Calculated properties

ScOsIr2 in P4/mmm, #123 by r2SCAN -> volume per atom 15.1 Å³ per atom
Ag2MoO4 in Fd-3m by r2SCAN+rVV10 -> volume per atom 14.1 Å³ per atom; vs experiment: volume 14.45 Å³/atom (298 K, diffraction)
TcAl2 in I4/mmm, #139 by r2SCAN -> volume per atom 14.3 Å³ per atom
Cs2SO4 in P6_3mc, #186 by r2SCAN+rVV10 -> volume per atom 20.0 Å³ per atom; vs experiment: Cs2SO4 (Pnma): volume 20.00 Å³/atom (diffraction)
cubic Laves phase GdNi2 by r2SCAN -> volume per atom 15.2 Å³ per atom
Fe2Br3Cl3 in R32, #155 by r2SCAN+U+rVV10 -> volume per atom 23.4 Å³ per atom
LuW5B4 in Pmmn, #59, nonmagnetic calculation by r2SCAN -> volume per atom 12.0 Å³ per atom
CuTa(BO3)2 in R-3, #148 by r2SCAN -> volume per atom 9.9 Å³ per atom
Ti9O in P-1, #2 by PBE -> volume per atom 16.0 Å³ per atom
Li2PbO3 in C2/c, #15 by r2SCAN -> volume per atom 10.7 Å³ per atom
NiMnTiO4 in Imma by PBEsol -> volume per atom 10.5 Å³ per atom
LiAgSe in P1, #1 by r2SCAN -> volume per atom 19.8 Å³ per atom
Rb3P in Fm-3m, #225 by r2SCAN -> volume per atom 35.7 Å³ per atom
SiNH in Iba2, #45 by r2SCAN -> volume per atom 12.9 Å³ per atom
SiS2 in P3_121, #152 by rev-vdW-DF2 -> volume per atom 21.2 Å³ per atom; vs experiment: SiS2 (I-42d): volume 21.34 Å³/atom (diffraction)
LiMnSb in F-43m by r2SCAN+rVV10 -> volume per atom 21.3 Å³ per atom
Mg2Ir5AlB2 in P4/mbm by r2SCAN -> volume per atom 12.9 Å³ per atom
NaV2O5 in Pmmn by r2SCAN+rVV10 -> volume per atom 11.8 Å³ per atom; vs experiment: volume 12.25 Å³/atom (295 K, diffraction)
CsRbNi2F6 in Fm-3m, #225 by HSE06 -> volume per atom 14.3 Å³ per atom
Pd3Bi in Pm-3m, #221 by r2SCAN -> volume per atom 17.3 Å³ per atom
RbCd4P3 in P4/mmm, #123 by r2SCAN+rVV10 -> volume per atom 24.9 Å³ per atom
Cs13Fe2O5 in P321, #150 by PBEsol -> volume per atom 63.9 Å³ per atom
TlLuSb2O8 in Imm2, #44 by r2SCAN+rVV10 -> volume per atom 12.8 Å³ per atom
FeNbF6 in Fm-3m, #225 by PBE -> volume per atom 16.6 Å³ per atom; vs experiment: FeNbF6 (R-3): volume 14.92 Å³/atom (diffraction)
Mn4Pt5Ga2 in P4mm, #99 by r2SCAN -> volume per atom 15.6 Å³ per atom
BeB2O4 in Pc, #7 by PBE -> volume per atom 7.2 Å³ per atom
TiIrPt2 in P4/mmm, #123 by r2SCAN -> volume per atom 14.7 Å³ per atom
NaPd2O4 in Pm, #6 by PBEsol -> volume per atom 13.2 Å³ per atom
NiSeO4 in Cmcm, #63 by PBE -> volume per atom 12.1 Å³ per atom; vs experiment: volume 11.58 Å³/atom (diffraction)
Ta5ReSe3 in Pmmn, #59 by r2SCAN+rVV10 -> volume per atom 18.6 Å³ per atom
Li8Cu3Sb4 in P-43m, no spin by r2SCAN -> volume per atom 16.6 Å³ per atom
KNaPt5Cu2 in R-3m, #166 by r2SCAN -> volume per atom 17.4 Å³ per atom